Computed values

ZrAl (Pm-3m) (in the unit cell of ZrRh) was studied in GGA-PBE, where its density of states within about 0.2 eV of the Fermi level equals 1.052 states/eV per atom and its mean Fermi velocity equals 3.497 10⁵ m/s.
Li2HfWO6 (C2) (uniaxially strained by -0.8% along [001]) was studied in GGA-PBE, where its longest distance from O to its first shell of neighbours equals 2.171 Å and its mean transverse strain equals -0.047 %.
magnesium arsenide (Pn-3m) (+1.6% (001) biaxial strain) was studied in GGA-PBEsol, where its energy relative to the unstrained cell equals 3.776 meV/atom and its mean in-plane stress, positive in tension equals 1.585 GPa.
Within PET-OMat-S (machine-learned potential), CdPb2Te3 (C2) is found to have a shear modulus (Hill average) of 12.40 GPa, a Young's modulus (Hill average) of 32.30 GPa, a Poisson's ratio (Hill average) of 0.302, a longitudinal speed of sound in a polycrystal of 2.482 km/s, a transverse speed of sound in a polycrystal of 1.322 km/s and an elastic Debye temperature of 133.8 K.
Sb4Se3Te3 (Pm) (uniaxially strained by -1% along [100]) was studied in LDA, where its volume equals 29.4 Å³/atom.
HfCo3B2 (P6/mmm) was studied in revPBE (remark: doubtful), where its density of states within about 0.2 eV of the Fermi level equals 0.413 states/eV per atom.
Within MACE-MPA-0+D3(BJ) (machine-learned potential), In2AlN3 (P3m1) (+2% biaxial (0001) strain at constant perpendicular cell length) is found to have an energy relative to the unstrained cell of 9.975 meV/atom and a mean in-plane stress, positive in tension of 5.549 GPa.
Within PET-OMAD-S (machine-learned potential), FeSeS (Pmn21) (+2.4% biaxial (100) strain at constant perpendicular cell length) is found to have an energy relative to the unstrained cell of 17.63 meV/atom and a mean in-plane stress, positive in tension of 7.605 GPa.
Within LDA, antifluorite Na2Se (Fm-3m) is found to have a volume of 24.7 Å³/atom. In experiments on it, the volume is 26.31 Å³/atom (diffraction).
ZrPtSi2 (Pmc21) (+2% axial strain along [010] at fixed cross-section) was studied in GGA-PBE, where its density of states within about 0.2 eV of the Fermi level equals 0.497 states/eV per atom.
Within revPBE, an atomically thin sheet of GeBiSbTe4 (biaxial strain ε_∥ = -0.5%) is found to have an electron effective mass of 0.10 m_e.
BaClI (F-43m) was studied in GGA-PBEsol, where its formation energy equals -2.22 eV/atom.